Simulation summary

DFT (r2SCAN) run on Ba2WO5 [Pca21] finished: computed direct gap Eg^dir = 3.71 eV; vs experiment: Ba2WO5 (Pnma): band gap 3.9 eV (powder, UV-vis diffuse reflectance)
hybrid DFT (HSE06) run on wurtzite ZnS finished: computed direct gap Eg^dir = 3.50 eV; vs experiment: band gap 3.91 eV (2H, 2 K, gap at Gamma)
hybrid DFT (HSE06) run on MgGe2O5 [Pmma] finished: computed direct gap Eg^dir = 4.88 eV, mass density = 4.07 g/cc, decomposition energy (negative if stable) = 22 meV/atom
hybrid DFT (HSE06) run on Pd3Pt5Se8 [P2/m] finished: computed direct gap Eg^dir = 0.88 eV, computed Eg (with SOC) = 0.63 eV, mass density = 10.12 g/cc, decomposition energy (negative if stable) = 11 meV/atom
hybrid DFT (HSE06) run on ZnGa2GeN4 [I-42m] finished: computed direct gap Eg^dir = 3.00 eV, mass density = 6.10 g/cc, decomposition energy (negative if stable) = 9 meV/atom; vs experiment: ZnGa2GeN4 (alloy, P63mc): band gap 3.02 eV
DFT (r2SCAN) run on KSnBi [P63mc] finished: computed direct gap Eg^dir = 0.23 eV
hybrid DFT (HSE06) run on Nd2Te3 [Pnma] (remark: 4f levels left out) finished: computed direct gap Eg^dir = 0.37 eV; vs experiment: Nd2Te3 (Th3P4 type, I-43d): band gap 0.6 eV
hybrid DFT (HSE06) run on GeB2As4O11 [C2] finished: computed direct gap Eg^dir = 5.45 eV, computed Eg (with SOC) = 5.32 eV, mass density = 3.33 g/cc, decomposition energy (negative if stable) = 25 meV/atom
hybrid DFT (HSE06) run on Be5Si2N6 [Pmm2] finished: computed direct gap Eg^dir = 4.46 eV, mass density = 3.11 g/cc, decomposition energy (negative if stable) = 43 meV/atom
hybrid DFT (HSE06) run on MgO [Fm-3m] finished: computed direct gap Eg^dir = 6.54 eV; vs experiment: band gap 7.8 eV (magnesia)
hybrid DFT (HSE06) run on InGaS2 [Pnma] finished: computed direct gap Eg^dir = 2.42 eV
hybrid DFT (HSE06) run on LiBiF4 [I41/a] finished: computed direct gap Eg^dir = 6.53 eV
hybrid DFT (HSE06) run on rock-salt KF finished: computed direct gap Eg^dir = 8.26 eV; vs experiment: band gap 11.0 eV (rock-salt, approximate)
hybrid DFT (HSE06) run on ZnNi3O7 [R-3] finished: computed direct gap Eg^dir = 2.70 eV
HSEsol run on KCu2ScB2S6 [P-3] finished: computed direct gap Eg^dir = 2.64 eV, mass density = 2.73 g/cc, decomposition energy (negative if stable) = 63 meV/atom
r²SCANh run on AuScS2 [Pnma] finished: computed direct gap Eg^dir = 2.41 eV, computed Eg (with SOC) = 2.27 eV, mass density = 6.11 g/cc, decomposition energy (negative if stable) = 64 meV/atom